First-principles data

## Cu3AlS4 [#121], +1.5% axial strain in the [001] direction
GGA-PBEsol results
computed band gap: 0.0 eV

## ScRhCoCd [#44]
r²SCAN results
computed band gap: 0.0 eV

## CsVS2 [#15], -3% [010] uniaxial strain, lateral dimensions fixed
GGA-PBEsol results
computed band gap: 0.0 eV

## indium gallium zinc oxide [#160], biaxially strained by +1% in the (10-10) plane
HSE results
computed band gap: 2.9 eV
experiment: unstrained InGaZnO4 (R-3m): band gap = 3.5 eV (single crystal)

## Zr4AlC2As [#187]
HSE results
computed band gap: 0.0 eV

## SrCo2As2 [#139]
PBEsol+SOC results
computed band gap: 0.0 eV

## NaH2N [#8]
GGA-PBEsol results
computed band gap: 1.9 eV

## InGa5P3Bi3 [#156]
HISS results
computed band gap: 0.0 eV

## scheelite-type strontium molybdate(VI) [#88]
mTASK results
computed band gap: 4.9 eV

## ordered Cs0.5Rb0.5Br [#187], 1/1 SL
WC results
computed band gap: 4.0 eV

## Cu3Te [Pm-3m]
HISS+SOC results
computed band gap: 0.0 eV

## AlSiTe3 [C2/m], +0.5% biaxial strain in the (001) plane
evGW@r²SCAN results
computed band gap: 2.0 eV

## L12 TiCo3, biaxially strained by -3.6% in the (111) plane
PBEsol+DMFT results
computed band gap: 0.0 eV

## SrAgO2 [#12], +2.4% axial strain in the [001] direction
HSE results
computed band gap: 1.5 eV

## Mg3Pb4S7 [R-3m], +0.75% uniaxial strain along [0001]
HSE results
computed band gap: 0.4 eV

## TlAsSe2 [R3m]
HSE results
computed band gap: 1.0 eV

## CoAu2CuSn2 [#71], +1.5% [100] uniaxial strain, lateral dimensions fixed
HSE results
remark: not the ground state
computed band gap: 0.0 eV

## HfMoGe [#62], biaxially strained by +1.5% in the (100) plane
WC results
computed band gap: 0.0 eV

## Ba2CdBiAs [#36]
PBE0 results
computed band gap: 1.0 eV

## manganese monotelluride [#36]
optB88-vdW+U+SOC results
computed band gap: 1.9 eV
experiment: MnTe (hexagonal, P63/mmc): optical gap = 1.35 eV (80 K, optical absorption)

## V3Cu [#65], at 20 GPa
r²SCAN results
computed band gap: 0.0 eV

## ZrCu3S4 [#215], keeping the TiCu3S4 lattice
HSE12s+SOC results
computed band gap: 0.0 eV

## Ga3AlP2As2 [#160], biaxially strained by +1% in the (11-20) plane
BLYP results
computed band gap: 0.9 eV

## silver tetraiodocadmate [#121], biaxially strained by +1.2% in the (100) plane
HISS results
computed band gap: 3.4 eV

## Ruddlesden-Popper Ba2SnO4 [I4/mmm]
HSE results
computed band gap: 4.4 eV

## Ca2ZnCdSi2 [C2/m]
HSE results
computed band gap: 0.0 eV

## 2H-carborundum [#186], +2.4% [1-100] uniaxial strain, lateral dimensions fixed
GFN1-xTB (tight binding) results
computed band gap: 2.7 eV
experiment: unstrained SiC (2H, P63mc): band gap = 3.33 eV (indirect, exciton gap)

## BeZnSn2As4 [#121]
HSE results
computed band gap: 0.8 eV

## BaGaInS4 [#125], keeping the SrGaInS4 lattice
r²SCAN results
computed band gap: 2.8 eV

## GaAl2PAs2 [#156], at 4 GPa
HLE17 results
computed band gap: 2.0 eV

## bismuth orthotantalate [#88]
GGA-PBEsol results
computed band gap: 3.3 eV
experiment: BiTaO4 (P-1): band gap = 3.06 eV (powder, UV-vis diffuse reflectance)

## Cu2O [Pn-3m], at 4 GPa
HISS results
computed band gap: 2.9 eV
experiment: Cu2O (Pn-3m) at ambient pressure: band gap = 2.1 eV (direct)